Calculated properties

Compound & Space group & System & measured & Functional & Remark & Result \\
\hline
Hf$_3$S$_2$Se$_2$Te$_2$ & C2, no. 5 & - & - & r2SCAN+D3(BJ) & - & cell parameter a 6.537 Å; b-axis lattice constant 11.32 Å; cell parameter along the c axis 6.534 Å \\
Ti2CdC & P63/mmc & - & a = 3.099, c = 14.41 Å & r2SCAN meta-GGA & - & cell parameter a 3.092 Å; cell parameter along the c axis 14.46 Å \\
HgAl2SeTe3 & P1 & Sb substituting for Se, 1 in 5 & - & HSE06 hybrid DFT & - & cell parameter a 6.143 Å; b-axis lattice constant 6.172 Å; cell parameter along the c axis 7.244 Å; doped-site bond distance d$_{avg}$, averaged over the 3 nearest neighbours 2.678 Å; lattice volume change on a per-atom basis 1.215 % \\
Ta & Im-3m & Na substituting for Ta, 1 in 32 & - & r2SCAN meta-GGA & - & cell parameter a 3.313 Å; doped-site bond distance d$_{avg}$, averaged over the 8 nearest neighbours 2.899 Å; lattice volume change on a per-atom basis 0.313 % \\
Al$_3$GaLa$_3$ & P$\bar{1}$, no. 2 & Ba atom occupying a La lattice site (14-fold site), 1 in 12 & - & r2SCAN meta-GGA & doubtful: the cells may differ in a second way, such as a distortion that only some of them made, so their differences needn't come from the stated change & cell parameter a 4.509 Å; b-axis lattice constant 6.340 Å; cell parameter along the c axis 14.50 Å; doped-site bond distance d$_{avg}$, averaged over the 14 nearest neighbours 3.585 Å; lattice volume change on a per-atom basis 4.309 % \\
Al$_8$PbTi$_{23}$O$_4$ & P4mm, no. 99 & - & - & r2SCAN meta-GGA & - & cell parameter a 8.160 Å; cell parameter along the c axis 8.286 Å \\
Ga$_2$Ir$_2$LaSr & P$\bar{3}$m1, no. 164 & Ru atom occupying an Ir lattice site, 1 in 8 & - & r2SCAN meta-GGA & - & cell parameter a 4.274 Å; cell parameter along the c axis 8.724 Å; doped-site bond distance d$_{avg}$, averaged over the 3 nearest neighbours 2.467 Å; lattice volume change on a per-atom basis 0.016 % \\
Na2MnTeO6 & R3 & Fe substituting for Mn, 1 in 4 & - & r2SCAN meta-GGA & - & cell parameter a 5.124 Å; cell parameter along the c axis 15.83 Å; doped-site bond distance d$_{avg}$, averaged over the 6 nearest neighbours 1.951 Å; lattice volume change on a per-atom basis 0.473 % \\